crystal, symmetry, functional, result, expt.
Mg2Ga, P-62c, GGA-PBEsol, cell volume per atom 19.7 A^3/atom, volume 20.15 Å³/atom (diffraction)
Cd2SnGeS6, R3, rev-vdW-DF2, E_form -0.47 eV per atom, -